- Ca₂Co₂BSi (No. 71): DFT-HSE06 density of states N(E) averaged over approximately EF ± 0.2 eV 0.346 states/eV per atom
- wurtzite BP (P63mc): vdW-DF3-opt2 theoretical minimum vertical band gap 2.774 eV; vs experiment: BP (F-43m): smallest direct gap 4.25 eV (film, photo- and electroreflectance)
- NaBiSSe (No. 160): PET-OMAD-S (machine-learned potential) volume per atom 24.9 Å³/atom
- LiAg₂Ge (lithium silver germanide) (No. 225): DFT-PBEsol λep 0.435, electronic mean free path at room temperature 10.51 nm
- Mg₂HgZn₃S₆ (magnesium mercury zinc sulfide) (No. 156): DFT-r2SCAN crystallographic density Dx 4.087 g cm⁻³, average nearest-neighbor distance ⟨dNN⟩ 2.376 Å, unit cell dimension a 3.929 Å, c-axis length 19.38 Å, ⟨d⟩ from the S site to its 4 NNs 2.414 Å
- WZrMo2S8 (P-6m2): rev-vdW-DF2 theoretical band-gap energy 0.00 eV
- intermetallic WIrTiAl (No. 216), on the lattice of NbIrTiAl: DFT-HSE06 density of states N(E) averaged over approximately EF ± 0.2 eV 0.426 states/eV per atom, degree of spin polarisation around EF -61.02 %, largest on-site spin moment 1.420 μ_B
- MnIrCoSi (manganese iridium cobalt silicide) (No. 216), at 12 GPa: DFT-HSE06 volume per atom 11.9 Å³/atom
- ordered BeSe₀.₇₅S₀.₂₅ (No. 38): DFT-HSE06 theoretical band-gap energy 3.65 eV
- Na2Mg2Si2O7 (P-31m): DFT-HSE06 E_form -2.66 eV per atom
- Ta3W4Nb (Pmm2): WC (remark: doubtful: it includes the strain energy of another functional's geometry) E_form 0.08 eV per atom
- Tl₂HSBr (No. 99), on the lattice of Tl2HSI: PET-OMat-S (machine-learned potential) lowest zone-center optical phonon frequency (negative if imaginary) 15.62 cm-1